crystal & symmetry & system & functional & result & measured \\
\hline
chalcopyrite ZnSnP$_{2}$ & - & - & DFT-HSE06 & net magnetization 0.00 μB per atom & - \\
Cr$_{2}$Ti$_{2}$O$_{7}$ & P$\bar{1}$ & - & r²SCAN+U & maximum local magnetic moment 2.39 μ_B; energy of the lowest non-ferromagnetic order relative to the ferromagnetic state -13.5 meV per magnetic atom & - \\
α-PbSnF$_{4}$ & P4/nmm & - & r²SCAN+rVV10 & modulus of elasticity in shear 13 GPa; Young's modulus (Y) 36 GPa & - \\
MnB$_{4}$ & Pnnm & - & DFT-r2SCAN & cell volume per atom 7.2 Å³/atom & MnB4 (C2/m): volume 7.33 Å³/atom (diffraction) \\
CsBa$_{4}$SrTa$_{3}$Nb$_{3}$O$_{18}$ & Pmm2 & - & DFT-r2SCAN & K$_{0}$ 186 GPa & - \\
CaIn$_{2}$Se$_{2}$ & R$\bar{3}$m & - & r²SCAN+rVV10 & K$_{0}$ 40 GPa & - \\
Cs6Rb2HfSnO8 & Pc & - & DFT-r2SCAN & ρ 5.06 g/cm³; energy above the convex hull of competing phases -4 meV atom⁻¹; atomization energy per atom 4.04 eV atom⁻¹ & - \\
Hg$_{3}$Re$_{8}$Se$_{16}$ & P$\bar{1}$ & - & r²SCAN+rVV10 & ρ 9.08 g/cm³; energy above the convex hull of competing phases 26 meV atom⁻¹; atomization energy per atom 4.43 eV atom⁻¹ & - \\
GaGe$_{2}$AsTe$_{6}$ & R3 & temperature: 300 & derived from AMSET without the carriers' screening of phonons (r²SCAN's bands fitted to HSE06's, with spin-orbit coupling), and from the phonons' Boltzmann equation (r²SCAN+rVV10) & peak p-type ZT at 600 K with the lattice thermal conductivity scaled from 300 K 0.89 & - \\
TaVMn2 & Fm-3m & (100) surface, no spin & DFT-r2SCAN & γ$_{surf}$ 3.94 J m-2 & - \\
HoCu3CrTi3O12 & P2/c & - & r²SCAN+U & ρ 6.15 g/cm³; energy above the convex hull of competing phases 7 meV atom⁻¹ & - \\
SrPd2Al2 & P4/nmm & (101) surface & DFT-r2SCAN & γ$_{surf}$ 1.12 J m-2 & - \\
ZnGa$_{4}$ON$_{4}$ & P3m1 & - & DFT-HSE06 & calculated minimum direct band gap 2.01 eV; calculated E$_{g}$ (with SOC) 2.00 eV & - \\
ordered In$_{0.5}$Ga$_{0.5}$N & Pna2$_{1}$ & gap: G0W0, wavelength: 193, period: 100, width: 30, height: 150 & Meep, on r²SCAN with the gap of G0W0@r²SCAN & extinction ratio of the wire-grid polarizer at 193 nm 37.0 dB; optical transmittance of the wire grid at a wavelength of 193 nm 24 % & - \\
Ga$_{2}$Ge$_{2}$As & I4$_{1}$/amd & (105)-oriented surface & DFT-r2SCAN & γ$_{surf}$ 0.72 J m-2 & - \\
BaPbV2O7 & Pc & - & r²SCAN+rVV10 & orientation-averaged dn/dp 17.12 10⁻³ per GPa; highest photoelastic stress coefficient 13.94 per TPa; maximum acousto-optic figure of merit M$_{2}$ for longitudinal waves 16.49 10⁻¹⁵ s³/kg; maximum Brillouin figure of merit n⁷p²/(ρv) 450 10⁻⁹ m² s/kg & - \\